Calculated properties

According to PET-OMat-S+D3(BJ) (machine-learned potential), SrCa2Te3 (Immm) (remark: without LO-TO splitting) has a highest Γ-point phonon frequency of 187 cm^-1.
According to HSE03, the tetragonal Cu4 Ni4 Pt1 (110) surface (I4/mmm, no. 139) (10.7 Å film) has a near-Fermi-level density of states (DOS, window half-width ≈ 0.2 eV) of 0.556 states/eV per atom.
According to PBEsol, tetragonal Ag1 Ba1 Cu1 Sb2 (P4/nmm, no. 129) has an enthalpy of formation of -0.5 eV per atom.
At the HSE06 level, A15 Nb3Pt shows a near-Fermi-level density of states (DOS, window half-width ≈ 0.4 eV) of 0.883 states/eV per atom.
At the r2SCAN+SOC level, In2GaAlTe4 (I-42m) (remark: doubtful: it includes the strain energy of another functional's geometry) shows an enthalpy of formation of -0.4 eV per atom.
At the PET-OMAD-S+D3(BJ) (machine-learned potential) level, an In-on-Y substitution in scheelite yttrium niobate (1 in 8) shows an energy of substitution of 6.2 eV.
At the PBEsol level, the neutral Ag vacancy (next to 6 Ag and 6 Pd) in orthorhombic Ag5 Pd7 (Pmm2, no. 25) (36-atom cell, Pd-rich) shows a formation enthalpy of 1.2 eV.
At the PBEsol level, orthorhombic Ca1 Cd1 Mg2 Se1 Te3 (Immm, no. 71) (remark: doubtful) shows a harmonic average of the effective mass of holes over crystal directions of 0.891 m₀.
According to HSE06, the (010) surface of In2MnZr2S6 (C2/m) (10.9 Å film) (remark: not the ground state) has a mean nearest-neighbor separation of 2.557 Å, a slab thickness between the outermost nuclei of 10.81 Å and a minimum atomic pair distance r_min of 2.391 Å.
According to r2SCAN+SOC, the (010) surface of Cu2SnS3 (Fdd2) (17.1 Å film) has a conduction band minimum below the vacuum level of 4.8 eV.
According to r2SCAN+D3(BJ), the neutral Se vacancy in trigonal Pt1 Se1 Te1 (P-3m1, no. 164) (24-atom cell) has a near-Fermi-level density of states (DOS, window half-width ≈ 0.4 eV) of 0.337 states/eV per atom.
According to r2SCAN+D3(BJ), the (100) surface of Rh5Ge2Si (Pbam) (5.4 Å film) has a surface energy σ of 2.2 J m⁻².
According to r²SCAN, a neutral Cu antisite on the Si site (site 1 of 2) in hexagonal Cu2 Si1 (P-62m, no. 189) (27-atom cell) has a mean outward NN displacement Δr around the defect of 0.008 Å and a max. displacement of host atoms of 0.157 Å.
At the PBEsol level, the (11-20) surface of In3AlSb4 (P3m1) (9.1 Å film) shows a surface energy σ of 0.4 J m⁻².
According to MS-B86bl, triclinic Al7 Ga6 Si1 Sr2 (P1, no. 1) (far pair) has a near-Fermi-level density of states (DOS, window half-width ≈ 0.4 eV) of 0.278 states/eV per atom.
At the HSE06 level, Cu2GeS3 (Imm2) (remark: doubtful) shows a theoretical min. direct gap of 0.646 eV. When Cu2GeS3 (Cc) is measured, the band gap is 1.59 eV (exciton photoluminescence).
At the MS1 level, MnS2 (P63mc) shows a magnetization M of 1.0 μ_B/atom.
At the PBEsol level, the cubic Cs2 F6 K1 Ni1 (110) surface (Fm-3m, no. 225) (12.5 Å film) (remark: doubtful) shows a conduction band minimum below the vacuum level of 4.9 eV.
According to PBEsol, the orthorhombic Au6 La5 Sr1 (100) surface (Cmmm, no. 65) (7.9 Å film) has a work function φ of 2.9 eV.
At the r2SCAN+D3(BJ) level, monoclinic Hf1 Se2 Ta1 Te4 Zr1 (Cm, no. 8) shows a crystal density of 7.415 g cm⁻³, a mean nearest-neighbor separation of 2.721 Å, a lattice parameter along the a axis of 14.66 Å, a unit-cell parameter b of 3.803 Å, a unit-cell parameter c of 9.570 Å and a cell angle beta (conventional cell) of 110.1 degrees.
According to OFR2, Mo substituting for Ti (11-fold site) in Ti2As (P31m) (1 in 18) has a near-Fermi-level density of states (DOS, window half-width ≈ 0.4 eV) of 0.835 states/eV per atom.
According to r²SCAN, the monoclinic Ag6 Au1 Zn2 (110) surface (C2/m, no. 12) (11.4 Å film) has a surface energy σ of 1.1 J m⁻².
According to r²SCAN, the neutral Po vacancy (1-fold site) in triclinic polonium monosulfide (P1, no. 1) (24-atom cell, S-rich) (remark: doubtful: it includes the strain energy of another functional's geometry) has a formation enthalpy of 1.4 eV.
According to HISS, the (10-10) surface of LaIr2PdAl4 (R-3m) (3.7 Å film) has a theoretical electronic band gap of 0.0 eV.